compound; space group; system; functional; remark; result; expt.
γ-trisilicon tetranitride; -; uniaxial [111] strain of +3%; PET-OMat-S (machine-learned potential); -; atomic volume 8.6 Å³/atom; unstrained Si3N4 (P63/m): volume 10.40 Å³/atom (295 K, diffraction)
orthorhombic Al2Ga2SbAs3; #25; -; TPSS; -; conduction-band effective mass 0.14 mₑ; -
monoclinic Pt2P3N; #4; uniaxially strained by -4.5% along [010], zero transverse strain; DFT-LDA; -; computed band gap 0.25 eV; -
monoclinic ordered PbS0.8Se0.2; #12; fixed Ca5S4Se cell; r2SCAN meta-GGA; doubtful: the gap is so narrow that the bands may be crossed or inverted; computed minimum vertical band gap 0.094 eV; -
tetragonal CsRbCdZrO4; #82; -; DFT-LDA; doubtful; reciprocal of the direction-averaged inverse hole effective mass 3.134 mₑ; -
monoclinic AgAuNi10; #12; -; DFT-LDA; -; "DOS near E_F (about ±0.4 eV) 1.593 states/eV per atom; electron spin polarization in an energy window around E_F -55.32 %; max. atomic spin moment m_s 0.542 Bohr magnetons"; -
rhombohedral SrNiCuZn; #160; -; MACE-MPA-0 (machine-learned potential); -; atomic volume 20.8 Å³/atom; -
orthorhombic CaAg2GeS4; #23; uniaxially strained by +1.5% along [100], zero transverse strain; r2SCAN meta-GGA; -; lowest zone-centre optic mode frequency (negative when imaginary) 52.28 cm^-1; -